First-principles data

[PBE] Sc4Ga3BN8 (Pm), at 1.5 GPa: lattice constant a = 5.891 Å, lattice constant b = 3.360 Å, lattice constant c = 9.920 Å, density = 4.328 g/cm³, mean distance to the nearest neighbour = 1.897 Å, shortest distance from Ga to its first shell of neighbours = 1.914 Å
[PBEsol] TaNbC2 (R-3m, No. 166), biaxially strained by +1.2% in the (0001) plane: lattice constant a = 3.181 Å, lattice constant c = 15.28 Å, density = 11.09 g/cm³, mean distance to the nearest neighbour = 2.230 Å, shortest distance from Nb to its first shell of neighbours = 2.244 Å, longest distance from Nb to its first shell of neighbours = 2.244 Å
[PBEsol] MnFe2Ni3 (P4/mmm, No. 123): lattice constant a = 2.453 Å, lattice constant c = 10.69 Å, density = 8.844 g/cm³, mean distance to the nearest neighbour = 2.453 Å, shortest distance from Fe to its first shell of neighbours = 2.453 Å, longest distance from Fe to its first shell of neighbours = 2.505 Å
[PBEsol] rutile SnO2 (P42/mnm, No. 136), uniaxial strain ε = -0.8% along [001]: lattice constant a = 4.776 Å, lattice constant c = 3.180 Å, density = 6.901 g/cm³, mean distance to the nearest neighbour = 2.061 Å, shortest distance from O to its first shell of neighbours = 2.061 Å, longest distance from O to its first shell of neighbours = 2.066 Å; vs observed: unstrained SnO2 (cassiterite, P42/mnm): density = 6.99 g/cm³ (pure material); unstrained SnO2 (rutile, P42/mnm): a = 4.74, c = 3.188 Å
[PBE] BaPbO2S (P4/mmm, No. 123), P = 10 GPa: lattice constant a = 4.296 Å, lattice constant c = 4.991 Å, density = 7.364 g/cm³, mean distance to the nearest neighbour = 2.396 Å, mean distance from the Pb site to its 4 nearest neighbours = 2.148 Å
[PBEsol] tetragonal BaFe2As2 (I4/mmm, No. 139), uniaxial strain ε = -0.8% along [001]: lattice constant a = 3.910 Å, lattice constant c = 12.26 Å, density = 7.070 g/cm³, mean distance to the nearest neighbour = 2.498 Å, shortest distance from Ba to its first shell of neighbours = 3.341 Å, longest distance from Ba to its first shell of neighbours = 4.251 Å; vs observed: unstrained BaFe2As2 (tetragonal ThCr2Si2-type, I4/mmm): a = 3.957, c = 12.969 Å (175 K, neutron powder diffraction)
[PBE] HfWO4 (P21), -1.5% biaxial strain in the (001) plane: lattice constant a = 5.000 Å, lattice constant b = 4.966 Å, lattice constant c = 5.442 Å, density = 10.73 g/cm³, mean distance to the nearest neighbour = 2.068 Å, shortest distance from Hf to its first shell of neighbours = 2.025 Å
[PBE] Ca5Ni17Ge8 (Amm2, No. 38): lattice constant a = 4.029 Å, lattice constant b = 25.23 Å, lattice constant c = 8.949 Å; vs observed: a = 4.026, b = 25.226, c = 8.986 Å (diffraction, on the paper's own axes)
[PBEsol] InVO3 (R3c, No. 161): lattice constant a = 5.290 Å, lattice constant c = 13.64 Å, density = 6.442 g/cm³, mean distance to the nearest neighbour = 2.004 Å, shortest distance from O to its first shell of neighbours = 1.975 Å, longest distance from O to its first shell of neighbours = 2.323 Å
[PBE] HfTiO4 (P-4m2, No. 115): lattice constant a = 3.505 Å, lattice constant c = 5.267 Å, density = 7.451 g/cm³, mean distance to the nearest neighbour = 1.984 Å; vs observed: HfTiO4 (Pbcn): density = 7.21 g/cm³
[PBE] MnVO4 (Cmmm), -2% biaxial strain in the (001) plane: lattice constant a = 6.227 Å, lattice constant b = 6.307 Å, lattice constant c = 2.915 Å, density = 4.928 g/cm³, mean distance to the nearest neighbour = 1.897 Å, shortest distance from V to its first shell of neighbours = 1.886 Å
[PBE+D3(BJ)] AlBN2 (P-3m1, No. 164): lattice constant a = 2.866 Å, lattice constant c = 13.79 Å, density = 2.227 g/cm³, mean distance to the nearest neighbour = 1.655 Å
[PBE] NaCuCl2 (P3m1, No. 156): lattice constant a = 4.056 Å, lattice constant c = 6.838 Å, density = 2.684 g/cm³, mean distance to the nearest neighbour = 2.433 Å
[PBEsol] Sb2Se2Te, sheet: lattice constant a = 4.077 Å, mean distance to the nearest neighbour = 2.892 Å, height between the outermost atoms = 6.929 Å, shortest distance from Sb to its first shell of neighbours = 2.792 Å, longest distance from Sb to its first shell of neighbours = 2.982 Å
[r2SCAN] In6AlAs7 (Cm, No. 8): lattice constant a = 18.62 Å, lattice constant b = 4.275 Å, lattice constant c = 10.46 Å, density = 5.333 g/cm³, mean distance to the nearest neighbour = 2.589 Å, β of the conventional cell = 112.0 °
[PBE] CdZnSSe (Pmm2, No. 25): lattice constant a = 4.075 Å, lattice constant b = 4.123 Å, lattice constant c = 5.886 Å, density = 4.850 g/cm³, mean distance to the nearest neighbour = 2.463 Å, shortest distance from Se to its first shell of neighbours = 2.487 Å